With PBE, we obtain for As₂Cu₂O₇ in C2, no. 5 (+2% biaxial strain in the (100) plane) (remark: not the ground state) a density of states within about 0.4 eV of the Fermi level of 0.169 states/eV per atom, a spin polarisation near the Fermi level of 1.49 %, a largest spin moment on one atom of 0.576 μB and a mean in-plane stress, positive in tension of 2.283 GPa.
Calculations on delafossite CuInO₂ (+0.75% biaxial strain in the (11-20) plane) with PBEsol (remark: without LO-TO splitting) yield a top optical phonon of 643 cm⁻¹. Experiment gives unstrained CuInO2 (3-layer polytype, R-3m) a highest zone-centre phonon of 678 cm⁻¹ (powder, Raman).
Calculations on the ruthenium iridium germanide RuIrGe in P4/nmm, no. 129 with PBE yield a calculated band gap of 0.00 eV.
Calculations on the In-Ga-Pb compound In₁₀GaPb in C2, no. 5 with PET-OMAD-S (machine-learned potential) (remark: without LO-TO splitting) yield a top optical phonon of 120 cm⁻¹.
With PBE, we obtain for the scandium ruthenium nickel carbide Sc₂Ru₃Ni₃C₂ in P-4m2, no. 115 a lattice constant a of 3.974 Å, a lattice constant c of 7.990 Å, a density of 7.808 g/cm³ and a mean distance to the nearest neighbour of 2.138 Å.
With WC, we obtain for the tungsten molybdenum oxide W₂MoO₉ in Cmmm, no. 65 (remark: doubtful: it includes the strain energy of another functional's geometry) an energy of formation of -2.06 eV per atom.
With SCAN, we obtain for rock-salt InN a shear modulus (Hill average) of 112.8 GPa, a Young's modulus (Hill average) of 284.2 GPa, an elastic constant C11 of 310.6 GPa, an elastic constant C12 of 140.7 GPa and an elastic constant C44 of 136.3 GPa.
With MS2, we obtain for the platinum ruthenium cobalt silicide PtRu₂CoSi₄ in Pm, no. 6 a net moment of 0.03 μB per atom.
Calculations on orthorhombic P₂W (+1.2% shear strain between [010] and [001]) with PET-MAD-S 1.6 (machine-learned potential) yield an energy relative to the unstrained cell of 0.854 meV/atom and a shear stress of 1.512 GPa.
Calculations on CuAu-ordered In₀.₅Ga₀.₅Sb in P-4m2, no. 115 (-3% biaxial strain in the (110) plane) with PBE yield a strain normal to the (110) plane of 2.855 %.
With PBEsol, we obtain for the lead hafnium ruthenium oxide Pb₂HfRuO₆ in I4/m, no. 87 (+2.4% biaxial strain in the (110) plane) a density of states within about 0.2 eV of the Fermi level of 0.301 states/eV per atom, a spin polarisation near the Fermi level of -89.67 %, a largest spin moment on one atom of 1.358 μB, an energy relative to the unstrained cell of 16.43 meV/atom and a mean in-plane stress, positive in tension of 8.357 GPa.
Calculations on Li₂Na₂SSe₃ in P3m1, no. 156 with MACE-MPA-0+D3(BJ) (machine-learned potential) yield a volume of 20.9 Å³ per atom.
With PBE, we obtain for Cd₇S₂Se₅ in R3m, no. 160 a calculated smallest direct gap of 0.510 eV.
With MACE-MPA-0 (machine-learned potential), we obtain for the tungsten molybdenum silicide W₂MoSi₆ in C2/m, no. 12 (-1% biaxial strain in the (010) plane) a lowest optical phonon at the zone centre (negative if imaginary) of 120.1 cm⁻¹.
With LDA, we obtain for CdZn2O3 in Cm (+3.6% biaxial strain in the (001) plane) (remark: doubtful: the gap is so narrow that the bands may be crossed or inverted) a calculated smallest direct gap of 0.068 eV.
Calculations on the magnesium zinc oxide MgZn₂O₃ in Cmc2₁, no. 36 (+3% biaxial strain in the (001) plane, other dimensions held) with PBEsol yield an energy relative to the unstrained cell of 19.10 meV/atom and a mean in-plane stress, positive in tension of 8.360 GPa.